First-principles data

crystal & space group & system & theory & remark & result & measured \\
\hline
GaTaO4(010) slab & Pna21 & 13.9 Å film & HSE06 & - & calculated band gap 4.80 eV & bulk GaTaO4 (P2/c): band gap 4.61 eV (powder, diffuse reflectance) \\
Sc3HfAl8 & P3m1 & neutral C interstitial, 36-atom cell & LDA & - & density of electronic states g(E) within roughly 0.4 eV on either side of the Fermi level 0.497 states/eV per atom & - \\
TiNb2Ru3(11-20) slab & P-3m1 & 4.4 Å film & PBEsol & - & work function 4.42 eV & - \\
Mn4Rh3AuSb4 & P-43m & - & LDA & doubtful: it includes the strain energy of another functional's geometry & mixing enthalpy with respect to F-43m MnRhSb and F-43m MnAuSb -22.37 meV/atom & - \\
W2MoReS8 & Imm2 & - & r²SCAN+rVV10 & - & cell length a 3.163 Å; b-axis lattice constant 24.88 Å; c-axis lattice parameter 5.506 Å & - \\
TiTa2(110) slab & I4/mmm & 11.6 Å film & vdW-DF-C09 & - & density of electronic states g(E) within roughly 0.2 eV on either side of the Fermi level 1.610 states/eV per atom & - \\
Sn5BiSb4 & Fmmm & - & PBEsol & - & density of electronic states g(E) within roughly 0.4 eV on either side of the Fermi level 0.506 states/eV per atom & - \\
SiCO4 & P1 & - & SevenNet-0 (machine-learned potential) & - & heat of formation -1.83 eV/atom & - \\
Hf2TiPt2Ni2As4 & Pm & Co substituting for Ni (9-fold site), 1 in 6 & r²SCAN+rVV10 & doubtful: it includes the strain energy of another functional's geometry & substitution energy E_sub 0.30 eV & - \\
Ca2LaRh & Cmcm & - & r²SCAN & - & average volume per atom 32.0 A^3/atom & - \\
Ga5AlAs2Sb4 & Pmm2 & neutral hydrogen interstitial defect (H_i), 24-atom cell, from the pure elements & r²SCAN & - & E_form 1.50 eV & - \\
Ag2Cu7 & I4/mmm & (001) surface, 15.2 Å film & PBEsol & - & density of electronic states g(E) within roughly 0.2 eV on either side of the Fermi level 0.320 states/eV per atom & - \\
Y2Ni2Se & R-3m & (11-20) surface, 7.8 Å film & r²SCAN & - & mean NN distance 2.571 Å; slab thickness between the outermost nuclei 6.030 Å; shortest interatomic distance 2.258 Å & - \\
Cs2MoF5 & P4/mmm & neutral fluorine vacancy defect (Vac_F) (6-fold site), 32-atom cell & HSE06 & - & calculated HOMO-LUMO energy gap ΔEHL 2.043 eV; total magnetic moment per cell 1 μ_B; largest atomic spin magnetic moment 2.580 μ_B & - \\
Cd6S5Se & C222 & phosphorus atom occupying a sulfur lattice site (P_S) (site 2 of 3), 1 in 10 & PBEsol & doubtful & total magnetic moment per cell 0.260 μ_B; largest atomic spin magnetic moment 0.089 μ_B & - \\
Ti6CuAl & P-6m2 & - & r²SCAN & - & density of electronic states g(E) within roughly 0.4 eV on either side of the Fermi level 1.222 states/eV per atom & - \\
Ba5RhAu2 & Pbam & neutral rhodium vacancy defect (Vac_Rh), 32-atom cell & r²SCAN & - & density of electronic states g(E) within roughly 0.4 eV on either side of the Fermi level 0.768 states/eV per atom & - \\
YPtSi2 & P21/m & neutral platinum antisite on the silicon site (Pt_Si) (3-fold site), 32-atom cell & PBEsol & - & density of electronic states g(E) within roughly 0.4 eV on either side of the Fermi level 0.350 states/eV per atom & - \\
ThCd2(10-11) slab & P6/mmm & 8.0 Å film & HSE06 & doubtful: it includes the strain energy of another functional's geometry & surface energy per unit area 0.97 J/m^2 & - \\
LaPdCuGa(11-20) slab & R3m & 8.7 Å film & WC & - & work function 3.79 eV & - \\
CaAsP2 & P-1 & neutral arsenic vacancy defect (Vac_As), 32-atom cell & HSE06 & - & calculated width of the largest electronic gap close to EF 0.334 eV; calculated HOMO-LUMO energy gap ΔEHL 0.000 eV & - \\
SrRh2P2 & I4/mmm & As substituting for P, 1 in 10 & optB86b-vdW & doubtful: it includes the strain energy of another functional's geometry & substitution energy E_sub 0.41 eV & - \\
InSb5Te9 & Cm & 2D sheet, 2 layers & r²SCAN+D4 & doubtful & conduction band minimum below the vacuum level 4.64 eV & - \\
TaWAu(100) slab & P4/nmm & 6.6 Å film & SCAN+rVV10 & - & density of electronic states g(E) within roughly 0.2 eV on either side of the Fermi level 0.692 states/eV per atom & - \\